Simulation summary

Crystal  Symmetry  Case  Theory  Remark  Result  measured
TaMo2ReS8  P-6m2  -  rSCAN  -  D(E) averaged from about 0.4 eV below to about 0.4 eV above EF 0.372 states/eV per atom  -
Si2GeO6  C222  +2% biaxial strain in the (001) plane  DFT-PBEsol  -  CBM effective mass 0.53 m₀  -
tetragonal SrTi2SnO6  P4/mmm, No. 123  -  MACE-MPA-0 (machine-learned potential)  -  V/N 12.3 Å³ per atom  -
tetragonal GaNbO4  P-4m2, No. 115  -  MACE-MPA-0 (machine-learned potential)  -  V/N 10.7 Å³ per atom  GaNbO4 (C2): volume 12.59 Å³/atom (diffraction)
half-Heusler YNiBi  F-43m, No. 216  -  DFT-PBEsol  -  cell parameter a 6.390 Å; theoretical density 9.078 g/cc; average nearest-neighbour interatomic distance 2.767 Å; minimum first-shell coordination distance d_min of Y 2.767 Å; largest Y–ligand distance in the first coordination shell 2.767 Å  a = 6.412 Å (polycrystal)
Zn3InAlO6  R3m  -2.4% uniaxial strain along [1-100]  PET-OMat-S (machine-learned potential)  -  V/N 11.8 Å³ per atom  -
monoclinic Hf2TiGeO8  P2, No. 3  +1.5% [001] uniaxial strain, lateral dimensions fixed  DFT-r2SCAN  doubtful  CBM effective mass 1.33 m₀  -
hexagonal B4N3P  P-6m2, No. 187  -  rev-vdW-DF2  -  V/N 10.7 Å³ per atom  -
tetragonal LaNi2P2  I4/mmm, No. 139  ε_[110] = +2%, uniaxial  PET-MAD-S 1.6 (machine-learned potential)  doubtful: it relaxed to a cell whose proportions differ from the given one's by over 8%  V/N 15.9 Å³ per atom  unstrained LaNi2P2 (I4/mmm): volume 15.47 Å³/atom (diffraction)
Na2Ti8CrO19  C2/m  -  PBE+U  -  magnetization M 0.07 μ_B/atom  -
HfSi  Cmmm  -  PET-MAD-S 1.6 (machine-learned potential)  doubtful: it relaxed to a cell whose proportions differ from the given one's by over 8%  V/N 17.5 Å³ per atom  HfSi (Pnma): volume 16.97 Å³/atom (diffraction)
monoclinic CoPd3GeSi3  Pm, No. 6  -  DFT (LDA)  -  V/N 13.8 Å³ per atom  -
orthorhombic HfTi2VSi4  Pmm2, No. 25  under 4 GPa  DFT-PBEsol  -  V/N 14.4 Å³ per atom  -
orthorhombic SrCaTi2O6  Cmmm, No. 65  -  rigid-ion Morse (force field)  -  V/N 11.7 Å³ per atom  -
trigonal InAl3N4  P3m1, No. 156  +2% equibiaxial strain in (0001), other strain components zero  DFT-PBEsol  -  calculated energy band gap 1.20 eV  -
NbMoC2  P4/mmm  -  WC  -  D(E) averaged from about 0.2 eV below to about 0.2 eV above EF 0.458 states/eV per atom; average Fermi velocity 6.807 10⁵ m/s  -
zeta′-Ag2Ga  -  -0.5% (0001) biaxial strain  DFT-PBE  -  strain energy per atom 0.596 meV atom⁻¹; half-trace of the in-plane stress tensor (compression negative) -0.891 GPa  -
cubic AlSb  -  ε_[110] = -2.4%, uniaxial  PBE+D3(BJ)  -  static εr 12.9  unstrained AlSb (F-43m): static permittivity 11 (300 K)
monoclinic NbTiO4  Pc, No. 7  -  DFT-r2SCAN  -  magnetization M 0.17 μ_B/atom  -
orthorhombic CaSrHf2O6  Amm2, No. 38  -  DFT-PBEsol  without LO-TO splitting  highest phonon wavenumber at q = 0 (without LO–TO splitting) 814 cm^-1  -
Bi3ZnN  Pm-3m  -  RPBE  -  D(E) averaged from about 0.2 eV below to about 0.2 eV above EF 0.531 states/eV per atom  -
rhombohedral ZnSnO3  R32, No. 155  +2.4% (0001) biaxial strain  GLLB-SC  -  calculated minimum vertical band gap 2.663 eV  unstrained ZnSnO3 (R-3): optical gap 3.7 eV (at an unstated temperature, by optical absorption)
PtBi2  I4/mmm  -  PBE+D3(BJ)  -  V/N 24.2 Å³ per atom  PtBi2 (Pa-3): volume 25.08 Å³/atom (diffraction)
monoclinic NbCl2Br2  Cm, No. 8  -  optB88-vdW  doubtful: it includes the strain energy of another functional's geometry  enthalpy of formation -1.41 eV per atom  -